DFT results

PET-OMat-S (machine-learned potential) run on Hf5ZrN6 in P2/m finished: formation enthalpy = -1.81 eV/atom
WC run on Li2TaTe2 in P-4m2 (remark: doubtful: it includes the strain energy of another functional's geometry) finished: formation enthalpy = -0.16 eV/atom
DFT-PBEsol run on Ca2SbTaO6 in I4/m (remark: doubtful: it includes the strain energy of another functional's geometry) finished: formation enthalpy = -2.54 eV/atom
optB88-vdW run on SnSSe, two-dimensional (2D) nanosheet finished: formation enthalpy = -0.37 eV/atom
MACE-MPA-0 (machine-learned potential) run on CuAu-ordered InGaSb2 in P-4m2 finished: formation enthalpy = -0.13 eV/atom
AM05 run on Cu2GaAlO4 in P-3m1 finished: formation enthalpy = -1.71 eV/atom
DFT-r2SCAN run on Mn3SnC in Pm-3m (remark: doubtful) finished: formation enthalpy = -0.08 eV/atom
DFT-r2SCAN run on TiWO5 in Amm2 finished: formation enthalpy = -2.62 eV/atom
DFT-r2SCAN run on LuLaTa2O8 in P2 (remark: doubtful: it includes the strain energy of another functional's geometry) finished: formation enthalpy = -3.49 eV/atom
DFT-r2SCAN run on rock-salt scandium phosphide finished: formation enthalpy = -1.70 eV/atom; vs experiment: formation enthalpy = -343 kJ/mol, or -1.78 eV/atom (298 K, Knudsen effusion at 1767-2209 K)
DFT (LDA) run on scandium tantalate (ScTaO4) in Cmc21 (remark: doubtful: it includes the strain energy of another functional's geometry) finished: formation enthalpy = -3.42 eV/atom
SevenNet-l3i5 (machine-learned potential) run on Mn2PtNi5 in P4/mmm finished: formation enthalpy = -0.14 eV/atom
DFT-PBEsol run on CdInGaO4 in R3m finished: formation enthalpy = -1.58 eV/atom
DFT-PBEsol run on Sn2Si3Ge5 in I-4m2 finished: formation enthalpy = 0.07 eV/atom
MACE-MPA-0 (machine-learned potential) run on Ag3Zn3Ga2 in P-6m2 finished: formation enthalpy = -0.02 eV/atom
DFT (LDA) run on clinopyroxene magnesium metagermanate in C2/c (remark: doubtful: it includes the strain energy of another functional's geometry) finished: formation enthalpy = -2.47 eV/atom; vs experiment: MgGeO3 (phase not stated): formation enthalpy = -1208.3 kJ/mol (298 K)